First-principles data

[PET-OMAD-S (machine-learned potential)] monoclinic Hf4Si3Ge in P2/m, monoclinic (remark: without LO-TO splitting): highest-frequency Γ mode without LO–TO splitting = 356 cm⁻¹
[DFT (PBE)] Ba4AlSn3 in Pmm2: cell length a = 4.695 Å, b-axis lattice constant = 5.289 Å, cell parameter along the c axis = 12.81 Å, density = 4.866 g cm⁻³, average distance from each atom to its closest neighbor = 3.288 Å, min. Sn–1NN distance = 2.878 Å
[PBE+D3(BJ)] monoclinic HfCl4 in P2/c, monoclinic, biaxial ε_∥ = -1.5%, (001) plane: first-shell Cl bond distance (max.) = 2.642 Å, strain along the (001) plane normal = 0.933 %
[PET-OMAD-S (machine-learned potential)] hexagonal SnSb in P-6m2, hexagonal: V/N = 26.2 A^3/atom; vs experiment: SnSb (Fm-3m): volume = 28.79 Å³/atom (diffraction)
[DFT (PBE)] Li2ZrMoO6 in R3 (remark: doubtful): conduction-band effective mass = 1.54 mₑ
[DFT (PBEsol)] monoclinic RuCoNi in P2_1/m, monoclinic, biaxial ε_∥ = +1.5%, (100) plane: net magnetization = 0.52 μ_B/atom
[DFT (PBE)] MgAgAs-type TiPtGe, +0.8% [001] uniaxial strain: static relative permittivity = 25.0
[DFT (PBE)] HgAu2SiS4, isolated sheet: ionization potential (IP) = 5.48 eV
[r2SCAN meta-GGA] WTiGe2 in Pmm2, -0.75% uniaxial strain along [001]: electronic density of states near the Fermi level (within about 0.2 eV) = 0.387 states/eV per atom, average v_F = 6.274 10⁵ m/s, strain energy = 0.523 meV/atom, tension-positive uniaxial stress = -1.271 GPa
[PET-OMat-S (machine-learned potential)] ZnCr2Te4 in Fd-3m: V/N = 26.7 A^3/atom
[SevenNet-0 (machine-learned potential)] tetragonal Cu3Ni2 in P4/mmm, tetragonal: heat of formation = 0.02 eV/atom
[DFT (PBEsol)] CaPd in Pm-3m, on the lattice of CaHg (remark: doubtful): average v_F = 6.647 10⁵ m/s
[DFT (PBE)] ε-FeSi, biaxial ε_∥ = +1%, (111) plane: cell length a = 4.466 Å, density = 6.258 g cm⁻³, average distance from each atom to its closest neighbor = 2.280 Å, min. Si–1NN distance = 2.264 Å, first-shell Si bond distance (max.) = 2.788 Å, strain along the (111) plane normal = -0.516 %; vs experiment: unstrained FeSi (P213): a = 4.487 Å (single crystal, powder X-ray diffraction); unstrained FeSi (fersilicite, P213): density = 5.95 g/cm³
[r2SCAN meta-GGA] LuTaO4 in P-4m2, at 5 GPa: V/N = 10.9 A^3/atom; vs experiment: LuTaO4 (P2/c) at ambient pressure: volume = 11.92 Å³/atom (diffraction)
[DFT (PBEsol)] CoPtNi2Si4 in Pm, +1.6% uniaxial strain along [100]: electronic density of states near the Fermi level (within about 0.2 eV) = 0.274 states/eV per atom, strain energy = 1.373 meV/atom, tension-positive uniaxial stress = 2.120 GPa
[DFT (PBEsol)] zinc blende GaN in F-43m, cubic: V/N = 11.4 A^3/atom; vs experiment: GaN (P63mc): volume = 11.52 Å³/atom (diffraction)
[DFT (PBE)] hexagonal CaCu5 in P6/mmm, hexagonal: density = 6.427 g cm⁻³, average distance from each atom to its closest neighbor = 2.586 Å, cell length a = 5.131 Å, cell parameter along the c axis = 4.055 Å, average distance from the Cu site to its first coordination shell = 2.529 Å; vs experiment: a = 5.082, c = 4.078 Å (CaCu5 type)
[r2SCAN meta-GGA] LiAg3O2 in Pn-3m, on the lattice of Na3LiO2: average distance from each atom to its closest neighbor = 2.307 Å, average Ag-site bond length (4 nearest neighbors) = 2.307 Å
[DFT (PBEsol)] monoclinic RuPdNi2Ge4 in Pm, monoclinic, biaxial ε_∥ = -2.25%, (001) plane: cell length a = 5.550 Å, b-axis lattice constant = 3.149 Å, cell parameter along the c axis = 6.370 Å, density = 9.179 g cm⁻³, average distance from each atom to its closest neighbor = 2.391 Å, min. Ni–1NN distance = 2.398 Å
[MACE-MPA-0 (machine-learned potential)] CaCl2-type CaBr2 in Pnnm, orthorhombic, biaxial ε_∥ = +1.2%, (100) plane (remark: doubtful): strain energy = 0.872 meV/atom, mean in-plane normal stress in the tension-positive convention = 0.342 GPa
[PET-MAD-S 1.6 (machine-learned potential)] orthorhombic Ag5PS4Cl2 in Amm2, orthorhombic, +1.12% shear deformation between [001] and [100]: strain energy = 0.115 meV/atom, shear stress = 0.136 GPa
[DFT (PBE)] rhombohedral Li2NbBiO6 in R3, rhombohedral, ordered R3 structure with 50% unlike-atom pairs: V/N = 12.4 A^3/atom
[SevenNet-l3i5 (machine-learned potential)] tetragonal Cs2AuF4 in I4/mmm, tetragonal: V/N = 22.4 A^3/atom
[LAK] hexagonal WO3 in P6/mmm, hexagonal (remark: doubtful: it includes the strain energy of another functional's geometry): relative energy vs. the P21/c polymorph = 49.81 meV/atom